First-principles data

[GGA-PBEsol] trigonal GaBP2 (P3m1), under biaxial strain of +2% in the (0001) plane: elastic stiffness c33 = 292.0 GPa, elastic stiffness c44 = 64.84 GPa, strain energy Es = 9.155 meV per atom, average in-plane stress (σxx + σyy)/2 (tensile > 0) = 4.835 GPa, Poisson's ratio from the Hill-averaged bulk and shear moduli = 0.190, longitudinal sound velocity vl (polycrystalline) = 7.378 km/s
[GGA-PBEsol] rutile-type osmium dioxide, 5 GPa: elastic stiffness c33 = 732.9 GPa, elastic stiffness c44 = 101.4 GPa, Poisson's ratio from the Hill-averaged bulk and shear moduli = 0.382
[GGA-PBEsol] NaZnAs (P4/nmm): elastic stiffness c33 = 67.71 GPa, elastic stiffness c44 = 21.58 GPa, Poisson's ratio from the Hill-averaged bulk and shear moduli = 0.266, longitudinal sound velocity vl (polycrystalline) = 4.047 km/s, S-wave velocity of the polycrystalline material = 2.286 km/s, Debye temperature from elastic constants = 279.0 K
[r²SCAN] VW3N4 (P-6m2): elastic stiffness c33 = 766.7 GPa, elastic stiffness c44 = 155.4 GPa, Poisson's ratio from the Hill-averaged bulk and shear moduli = 0.275, longitudinal sound velocity vl (polycrystalline) = 6.854 km/s, S-wave velocity of the polycrystalline material = 3.818 km/s, Debye temperature from elastic constants = 591.6 K
[GGA-PBEsol] K2HgO2 (I4/mmm): elastic stiffness c33 = 100.7 GPa, elastic stiffness c44 = 11.04 GPa, Poisson's ratio from the Hill-averaged bulk and shear moduli = 0.289, longitudinal sound velocity vl (polycrystalline) = 3.299 km/s, S-wave velocity of the polycrystalline material = 1.796 km/s, Debye temperature from elastic constants = 215.7 K
[GGA-PBEsol] C40 tantalum disilicide (P6_222): elastic stiffness c33 = 488.3 GPa, elastic stiffness c44 = 141.3 GPa, Poisson's ratio from the Hill-averaged bulk and shear moduli = 0.195, longitudinal sound velocity vl (polycrystalline) = 6.607 km/s, S-wave velocity of the polycrystalline material = 4.069 km/s, Debye temperature from elastic constants = 550.4 K; vs lab value: C33 = 476.7 GPa (resonant ultrasound spectroscopy), C44 = 143.7 GPa (resonant ultrasound spectroscopy), Poisson's ratio = 0.19 (295 K, resonant ultrasound spectroscopy), Debye temperature = 465 K (calorimetric, low-temperature specific heat)
[GGA-PBEsol] GaAl2N3 (P3m1), -2% biaxial strain in the (0001) plane: elastic stiffness c33 = 463.7 GPa, elastic stiffness c44 = 92.31 GPa, strain energy Es = 13.90 meV per atom, average in-plane stress (σxx + σyy)/2 (tensile > 0) = -10.21 GPa, Poisson's ratio from the Hill-averaged bulk and shear moduli = 0.283, longitudinal sound velocity vl (polycrystalline) = 9.261 km/s
[PBE+D3(BJ)] berndtite (tin disulfide) (P-3m1), 3 GPa: elastic stiffness c33 = 62.37 GPa, elastic stiffness c44 = 20.92 GPa, Poisson's ratio from the Hill-averaged bulk and shear moduli = 0.275; vs lab value: SnS2 (2H (also labelled 1T), trigonal berndtite, P-3m1) at ambient pressure: C33 = 39 GPa (single crystal, 295 K, rho*v_L^2 from time-domain Brillouin scattering velocity)
[GGA-PBEsol] tetragonal ordered Ga0.75Al0.25P (P-4m2): elastic stiffness c33 = 132.7 GPa, elastic stiffness c44 = 64.98 GPa, Poisson's ratio from the Hill-averaged bulk and shear moduli = 0.250, hardness (Vickers, empirical estimate) = 7.729 GPa, longitudinal sound velocity vl (polycrystalline) = 6.442 km/s, S-wave velocity of the polycrystalline material = 3.718 km/s
[GGA-PBEsol] rhombohedral potassium hexafluoroarsenate (R-3m): elastic stiffness c33 = 37.63 GPa, elastic stiffness c44 = 6.99 GPa, Poisson's ratio from the Hill-averaged bulk and shear moduli = 0.313, longitudinal sound velocity vl (polycrystalline) = 2.970 km/s, S-wave velocity of the polycrystalline material = 1.548 km/s, Debye temperature from elastic constants = 211.8 K
[r²SCAN] trigonal HfTi2CN2 (P-3m1): elastic stiffness c33 = 488.0 GPa, elastic stiffness c44 = 193.7 GPa, direction-averaged ωp = 5.785 eV, basal-plane Drude plasma energy ħω_p = 6.406 eV, c-axis Drude plasma frequency = 4.284 eV, (ρλ)_avg over directions = 9.901 10⁻¹⁶ Ω m²
[GGA-PBEsol] hexagonal TaNb2CN2 (P-6m2): elastic stiffness c33 = 817.6 GPa, elastic stiffness c44 = 178.1 GPa, direction-averaged ωp = 3.980 eV, basal-plane Drude plasma energy ħω_p = 4.700 eV, (ρλ)_avg over directions = 13.71 10⁻¹⁶ Ω m², ρ0λ within the basal plane = 10.16 10⁻¹⁶ Ω m²
[GGA-PBEsol] SrZn2N2 (P-3m1): elastic stiffness c33 = 232.7 GPa, elastic stiffness c44 = 85.76 GPa, Poisson's ratio from the Hill-averaged bulk and shear moduli = 0.224, longitudinal sound velocity vl (polycrystalline) = 6.135 km/s, S-wave velocity of the polycrystalline material = 3.659 km/s, Debye temperature from elastic constants = 509.6 K
[GGA-PBEsol] tetragonal CaPd2Ge2 (I4/mmm): elastic stiffness c33 = 152.7 GPa, elastic stiffness c44 = 34.45 GPa, Poisson's ratio from the Hill-averaged bulk and shear moduli = 0.363, longitudinal sound velocity vl (polycrystalline) = 4.390 km/s, S-wave velocity of the polycrystalline material = 2.033 km/s, Debye temperature from elastic constants = 258.3 K; vs lab value: Debye temperature = 259 K (ThCr2Si2-type tetragonal, single crystal, calorimetric, low-temperature heat capacity)
[GGA-PBEsol] tetragonal Na2HgO2 (I4/mmm): elastic stiffness c33 = 172.3 GPa, elastic stiffness c44 = 13.54 GPa, Poisson's ratio from the Hill-averaged bulk and shear moduli = 0.285, longitudinal sound velocity vl (polycrystalline) = 3.625 km/s, S-wave velocity of the polycrystalline material = 1.988 km/s, Debye temperature from elastic constants = 264.9 K
[GGA-PBEsol] hexagonal RuIr (P-6m2): elastic stiffness c33 = 721.7 GPa, elastic stiffness c44 = 131.4 GPa, Poisson's ratio from the Hill-averaged bulk and shear moduli = 0.289, longitudinal sound velocity vl (polycrystalline) = 5.893 km/s, S-wave velocity of the polycrystalline material = 3.209 km/s, Debye temperature from elastic constants = 445.4 K
[GGA-PBEsol] rhombohedral ordered In0.5Al0.5N (R-3m), under biaxial strain of +2% in the (0001) plane: elastic stiffness c33 = 424.9 GPa, elastic stiffness c44 = 115.5 GPa, strain energy Es = 12.40 meV per atom, average in-plane stress (σxx + σyy)/2 (tensile > 0) = 9.291 GPa, Poisson's ratio from the Hill-averaged bulk and shear moduli = 0.239, longitudinal sound velocity vl (polycrystalline) = 7.243 km/s
[GGA-PBEsol] Hf3TiN4 (P4/mmm): elastic stiffness c33 = 617.7 GPa, elastic stiffness c44 = 131.4 GPa, Poisson's ratio from the Hill-averaged bulk and shear moduli = 0.247, longitudinal sound velocity vl (polycrystalline) = 6.530 km/s, S-wave velocity of the polycrystalline material = 3.785 km/s, Debye temperature from elastic constants = 563.2 K
[GGA-PBEsol] tetragonal ordered AlP0.5As0.5 (P-4m2): elastic stiffness c33 = 116.8 GPa, elastic stiffness c44 = 55.04 GPa, Poisson's ratio from the Hill-averaged bulk and shear moduli = 0.273, hardness (Vickers, empirical estimate) = 6.411 GPa, longitudinal sound velocity vl (polycrystalline) = 6.663 km/s, S-wave velocity of the polycrystalline material = 3.722 km/s
[GGA-PBEsol] BaMg2Si2 (I4/mmm): elastic stiffness c33 = 81.78 GPa, elastic stiffness c44 = 51.84 GPa, Poisson's ratio from the Hill-averaged bulk and shear moduli = 0.194, longitudinal sound velocity vl (polycrystalline) = 5.584 km/s, S-wave velocity of the polycrystalline material = 3.441 km/s, Debye temperature from elastic constants = 396.2 K
[GGA-PBE] AlB2-type hafnium diboride: elastic stiffness c33 = 454.9 GPa, elastic stiffness c44 = 261.3 GPa, Poisson's ratio from the Hill-averaged bulk and shear moduli = 0.134, longitudinal sound velocity vl (polycrystalline) = 7.220 km/s, S-wave velocity of the polycrystalline material = 4.694 km/s, Debye temperature from elastic constants = 712.7 K; vs lab value: Poisson's ratio = 0.12 (AlB2 type), Debye temperature = 499 K (calorimetric, low temperature, acoustic modes only convention, low-temperature heat capacity)
[GGA-PBEsol] tetragonal ordered Ga0.25Al0.75N (P-4m2), +2% [001] uniaxial strain: elastic stiffness c33 = 293.8 GPa, elastic stiffness c44 = 167.7 GPa, strain energy Es = 2.312 meV per atom, uniaxial stress (tension positive) = 3.625 GPa, Poisson's ratio from the Hill-averaged bulk and shear moduli = 0.252, longitudinal sound velocity vl (polycrystalline) = 9.317 km/s
[GGA-PBEsol] tetragonal HfRuPtSi2 (I-4m2): elastic stiffness c33 = 375.8 GPa, elastic stiffness c44 = 72.28 GPa, direction-averaged ωp = 5.002 eV, basal-plane Drude plasma energy ħω_p = 4.388 eV, c-axis Drude plasma frequency = 6.045 eV, (ρλ)_avg over directions = 13.12 10⁻¹⁶ Ω m²
[GGA-PBEsol] hexagonal LaCdGe (P6_3mc): elastic stiffness c33 = 66.26 GPa, elastic stiffness c44 = 47.67 GPa, direction-averaged ωp = 3.416 eV, basal-plane Drude plasma energy ħω_p = 3.523 eV, c-axis Drude plasma frequency = 3.190 eV, (ρλ)_avg over directions = 15.67 10⁻¹⁶ Ω m²